r²SCAN+U predicts that BaLaCoO4 [I4mm] has a formation energy from the elements of -2.64 eV/atom. GW (G₀W₀@r²SCAN) gives Be(OH)2 [#5] (start: r²SCAN) a calculated energy band gap of 9.06 eV. r²SCAN+D3 gives KZr3I6 [#2] (treated as non-magnetic) an atomic volume of 34.7 A^3/atom. hybrid DFT (HSE06) predicts that TlAlO2 [#227] has a calculated minimum direct energy gap of 3.71 eV. r²SCAN+rVV10 predicts that K3Si2F11 [#12] has a formation energy from the elements of -3.43 eV/atom. DFT-PBEsol predicts that Y3Ni7Be2 [#166] has a formation energy from the elements of -0.47 eV/atom. DFT (r2SCAN) predicts that GaVO4 [Cmcm] (no spin) has a formation energy from the elements of -2.33 eV/atom. r²SCAN+rVV10 gives Mg2H2O [#164] (orbitals: H Mg O) a calculated difference between the minimum direct gap and the fundamental band gap of the freestanding monolayer of 0.05 eV, a single-layer E_vac − E_VBM (E_vac − E_F for a metal) of 7.30 eV, a vacuum level offset ΔE_vac between the two sides of an isolated layer of 0.00 eV, a calculated E_g(monolayer) − E_g(bulk) of 0.69 eV and an areal magnetization of an isolated monolayer of 0 μB per nm². hybrid DFT (HSE06) predicts that AgAsSe2 [#166] has a calculated energy band gap of 0.38 eV. Measurements on AgAsSe2 (rocksalt (B1), Fm-3m) find a band gap of 0.9 eV. DFT-PBE predicts that LiLaO2 [#62] has a calculated minimum direct energy gap of 4.24 eV. DFT (r2SCAN) predicts that YMgSi [P-62m] has a largest atomic magnetic moment of 0.25 Bohr magnetons, a spontaneous magnetization of 0.16 T, an absolute value of the spin polarization at E_F of 6 % and an energetic preference for ferromagnetism over the lowest-lying alternative ordering of 31 meV per magnetic atom. PBE0 gives cubic perovskite CsPbF3 an atomic volume of 23.1 A^3/atom. In experiments on CsPbF3 (Pm-3m), the volume is 21.77 Å³/atom (diffraction). hybrid DFT (HSE06) predicts that LiInSi2Se6 [#122] has a calculated energy band gap of 2.46 eV. DFT (r2SCAN) gives TlGeCl3 [#186] (treated as non-magnetic) a density ρ of 2.65 g/cm³ and a cohesive energy (E_coh) of 2.97 eV/atom. r²SCAN+rVV10 predicts that GdLu3S6 [#11] has a largest atomic magnetic moment of 6.98 Bohr magnetons, a spontaneous magnetization of 0.37 T and an energetic preference for ferromagnetism over the lowest-lying alternative ordering of 0.0 meV per magnetic atom. DFT-PBE gives Ba2BiAs2 [#69] a density ρ of 6.07 g/cm³, an energy above the convex hull of competing phases of 107 meV atom⁻¹, a cohesive energy (E_coh) of 3.24 eV/atom and an electronic density of states at the Fermi level N(E_F) of 0.33 per eV per atom. r²SCAN+rVV10 predicts that Na2Hg2S3 [#199] has a formation energy from the elements of -0.57 eV/atom. DFT (r2SCAN) predicts that LiAlO2 [P63/mmc] has a density ρ of 3.34 g/cm³ and a cohesive energy (E_coh) of 5.64 eV/atom. Experiment gives LiAlO2 (γ-NaAlO2 type, P41212) a density of 2.56 g/cm³. r²SCAN+rVV10 predicts that (H3O)BPO4(OH)·3H2O [P1] has an atomic volume of 7.5 A^3/atom. hybrid DFT (HSE06) gives Fe2O3 [P-31c] a net magnetization of 0.00 Bohr magnetons per atom. Experimentally, Fe2O3 (γ, Fd-3m) has a saturation moment per atom of 0.48 μB (per Fe8/3O4 formula unit). DFT (r2SCAN) predicts that UAlB4 [#65] has an atomic volume of 10.2 A^3/atom. DFT (r2SCAN) gives LaCo2Al2 [#139] a density ρ of 5.90 g/cm³, a cohesive energy (E_coh) of 4.37 eV/atom and an electronic density of states at the Fermi level N(E_F) of 0.754 per eV per atom. a Pourbaix diagram (r²SCAN, with tabulated energies of ions and oxides) predicts that K2Pd3Se4 [#69] (pH: 7, window: potential) has an energy above the Pourbaix hull at pH = 7 and E = 0 V of 0.13 eV/atom, a fraction of non-O, non-H atoms dissolved or released as gas at pH 7 and 0 V of 33 % and a volume of O-bearing solid corrosion products normalized to the volume of material consumed (pH 7, 0 V) of 0.0. DFT (r2SCAN) gives Li2CeO3 [#12] a net magnetization of 0.00 Bohr magnetons per atom. r²SCAN+rVV10 gives CsBaAu3 [#221] a formation energy from the elements of -0.10 eV/atom. r²SCAN+rVV10 gives RbBaAlF6 [#186] a density ρ of 4.67 g/cm³, an energy above the convex hull of competing phases of -4 meV atom⁻¹ and a cohesive energy (E_coh) of 5.25 eV/atom. r²SCAN+U+rVV10 predicts that Rb4Mn3Br12 [R-3m] (remark: the magnetic order is undecided) has a net magnetization of 0.68 Bohr magnetons per atom. DFT (r2SCAN) predicts that Lu2AsO2 [Ibam] has an incompressibility of 77 GPa. DFT (r2SCAN) predicts that RbMnCoH5 [#74] has a largest atomic magnetic moment of 3.50 Bohr magnetons, a spontaneous magnetization of 0.00 T and an energetic preference for ferromagnetism over the lowest-lying alternative ordering of -17 meV per magnetic atom. DFT-PBE predicts that UHfTc2 [#225] has a net magnetization of 0.34 Bohr magnetons per atom. HSEsol predicts that KCuWS4 [#82] has a net magnetization of 0.00 Bohr magnetons per atom. DFT (r2SCAN) predicts that Zr6Rh2Au [I4/mcm] has a density ρ of 8.68 g/cm³, an energy above the convex hull of competing phases of 21 meV atom⁻¹, a cohesive energy (E_coh) of 5.92 eV/atom and an electronic density of states at the Fermi level N(E_F) of 1.11 per eV per atom.